[r2SCAN] VSe [P63/mmc, hexagonal]: wavenumber shift per unit pressure of the highest-lying mode = 4.8 cm-1/GPa, Grueneisen coefficient of the highest-lying vibrational mode = 1.54, lowest mode gamma of vibrations at 50 cm-1 or higher = 1.3, bulk modulus of elasticity = 83 GPa
[r2SCAN] Ba3Sr9Al4O16F4 [P422, tetragonal]: wavenumber shift per unit pressure of the highest-lying mode = 6.2 cm-1/GPa, Grueneisen coefficient of the highest-lying vibrational mode = 0.77, lowest mode gamma of vibrations at 50 cm-1 or higher = 0.2, bulk modulus of elasticity = 99 GPa
[r2SCAN] ZnAlPS [R3m, rhombohedral]: wavenumber shift per unit pressure of the highest-lying mode = 6.9 cm-1/GPa, Grueneisen coefficient of the highest-lying vibrational mode = 1.25, lowest mode gamma of vibrations at 50 cm-1 or higher = -0.9, bulk modulus of elasticity = 83 GPa
[r2SCAN] Ca3RuO6 [R-3, rhombohedral]: wavenumber shift per unit pressure of the highest-lying mode = 5.8 cm-1/GPa, Grueneisen coefficient of the highest-lying vibrational mode = 0.94, lowest mode gamma of vibrations at 50 cm-1 or higher = -0.8, bulk modulus of elasticity = 115 GPa
[r2SCAN] wurtzite SiC: wavenumber shift per unit pressure of the highest-lying mode = 4.2 cm-1/GPa, Grueneisen coefficient of the highest-lying vibrational mode = 1.13, lowest mode gamma of vibrations at 50 cm-1 or higher = -0.04, bulk modulus of elasticity = 228 GPa [lab value: SiC (cubic, F-43m): bulk modulus 225 GPa]
[r2SCAN+rVV10] CdI2-type ZrSe2: wavenumber shift per unit pressure of the highest-lying mode = 3.2 cm-1/GPa, Grueneisen coefficient of the highest-lying vibrational mode = 0.37, lowest mode gamma of vibrations at 50 cm-1 or higher = 0.37, bulk modulus of elasticity = 29 GPa
[r2SCAN] Rb2B12H12 [Fm-3, cubic]: wavenumber shift per unit pressure of the highest-lying mode = 17.7 cm-1/GPa, Grueneisen coefficient of the highest-lying vibrational mode = 0.08, lowest mode gamma of vibrations at 50 cm-1 or higher = 0.07, bulk modulus of elasticity = 12 GPa
[r2SCAN] SiO2 [I-42d]: wavenumber shift per unit pressure of the highest-lying mode = -14.4 cm-1/GPa, Grueneisen coefficient of the highest-lying vibrational mode = -0.29, lowest mode gamma of vibrations at 50 cm-1 or higher = -0.29, bulk modulus of elasticity = 23 GPa [lab value: SiO2 (P42/mnm): bulk modulus 300 GPa (polycrystal, ultrasonic velocities and Archimedes density)]
[r2SCAN] DyAlO3 [Pnma]: wavenumber shift per unit pressure of the highest-lying mode = 5.5 cm-1/GPa, Grueneisen coefficient of the highest-lying vibrational mode = 1.58, lowest mode gamma of vibrations at 50 cm-1 or higher = -0.13, bulk modulus of elasticity = 212 GPa
[r2SCAN] TbNi4Si [Cmmm, orthorhombic]: wavenumber shift per unit pressure of the highest-lying mode = 3.4 cm-1/GPa, Grueneisen coefficient of the highest-lying vibrational mode = 1.46, lowest mode gamma of vibrations at 50 cm-1 or higher = 1.04, bulk modulus of elasticity = 168 GPa
[r2SCAN+U] Sr2NiIrO6 [P1, triclinic]: wavenumber shift per unit pressure of the highest-lying mode = 5.5 cm-1/GPa, Grueneisen coefficient of the highest-lying vibrational mode = 1.10, lowest mode gamma of vibrations at 50 cm-1 or higher = 0.47, bulk modulus of elasticity = 151 GPa
[r2SCAN] BaZr(BO3)2 [R-3c, rhombohedral]: wavenumber shift per unit pressure of the highest-lying mode = 7.2 cm-1/GPa, Grueneisen coefficient of the highest-lying vibrational mode = 0.50, lowest mode gamma of vibrations at 50 cm-1 or higher = -3.2, bulk modulus of elasticity = 86 GPa
[r2SCAN] spinel NiCo2S4: wavenumber shift per unit pressure of the highest-lying mode = 5.4 cm-1/GPa, Grueneisen coefficient of the highest-lying vibrational mode = 1.76, lowest mode gamma of vibrations at 50 cm-1 or higher = -0.2, bulk modulus of elasticity = 135 GPa
[r2SCAN] Mo5B3 [I4/mcm, tetragonal]: wavenumber shift per unit pressure of the highest-lying mode = 3.0 cm-1/GPa, Grueneisen coefficient of the highest-lying vibrational mode = 1.47, lowest mode gamma of vibrations at 50 cm-1 or higher = 1.11, bulk modulus of elasticity = 308 GPa
[r2SCAN] LaCuMgSe3 [P21/m]: wavenumber shift per unit pressure of the highest-lying mode = 6.7 cm-1/GPa, Grueneisen coefficient of the highest-lying vibrational mode = 1.52, lowest mode gamma of vibrations at 50 cm-1 or higher = -0.1, bulk modulus of elasticity = 56 GPa
[r2SCAN] CaBi2O6 [P-31m, trigonal]: wavenumber shift per unit pressure of the highest-lying mode = 6.1 cm-1/GPa, Grueneisen coefficient of the highest-lying vibrational mode = 0.86, lowest mode gamma of vibrations at 50 cm-1 or higher = -1.6, bulk modulus of elasticity = 81 GPa
[r2SCAN] Sr2GeO4 [Fddd, orthorhombic]: wavenumber shift per unit pressure of the highest-lying mode = 6.0 cm-1/GPa, Grueneisen coefficient of the highest-lying vibrational mode = 0.69, lowest mode gamma of vibrations at 50 cm-1 or higher = -1.8, bulk modulus of elasticity = 85 GPa
[r2SCAN+rVV10] monoclinic MoTe2: wavenumber shift per unit pressure of the highest-lying mode = -0.9 cm-1/GPa, Grueneisen coefficient of the highest-lying vibrational mode = -0.08, lowest mode gamma of vibrations at 50 cm-1 or higher = -0.17, bulk modulus of elasticity = 26 GPa [lab value: bulk modulus 24 GPa (1T' monoclinic, high-pressure XRD equation of state)]
[r2SCAN] HP-clinoenstatite MgSiO3: wavenumber shift per unit pressure of the highest-lying mode = 5.6 cm-1/GPa, Grueneisen coefficient of the highest-lying vibrational mode = 0.58, bulk modulus of elasticity = 112 GPa [lab value: bulk modulus 104 GPa (clinoenstatite HP-C2/c, high-pressure phase)]
[r2SCAN] hexagonal YInO3 [P63cm, hexagonal]: wavenumber shift per unit pressure of the highest-lying mode = 5.2 cm-1/GPa, Grueneisen coefficient of the highest-lying vibrational mode = 1.29, lowest mode gamma of vibrations at 50 cm-1 or higher = -0.4, bulk modulus of elasticity = 158 GPa
[r2SCAN] CeB2C [R-3m, rhombohedral]: wavenumber shift per unit pressure of the highest-lying mode = 6.4 cm-1/GPa, Grueneisen coefficient of the highest-lying vibrational mode = 0.73, lowest mode gamma of vibrations at 50 cm-1 or higher = -0.23, bulk modulus of elasticity = 154 GPa
[r2SCAN] ScIr3B4 [P63/m, hexagonal]: wavenumber shift per unit pressure of the highest-lying mode = 5.2 cm-1/GPa, Grueneisen coefficient of the highest-lying vibrational mode = 1.40, lowest mode gamma of vibrations at 50 cm-1 or higher = 1.1, bulk modulus of elasticity = 274 GPa
[r2SCAN] LaNiSi [I41md]: wavenumber shift per unit pressure of the highest-lying mode = 6.8 cm-1/GPa, Grueneisen coefficient of the highest-lying vibrational mode = 2.19, lowest mode gamma of vibrations at 50 cm-1 or higher = 1.01, bulk modulus of elasticity = 97 GPa
[r2SCAN] Cs3Ba4(CO3)3F5 [P63mc, hexagonal]: wavenumber shift per unit pressure of the highest-lying mode = 5.2 cm-1/GPa, Grueneisen coefficient of the highest-lying vibrational mode = 0.15, lowest mode gamma of vibrations at 50 cm-1 or higher = -0.3, bulk modulus of elasticity = 42 GPa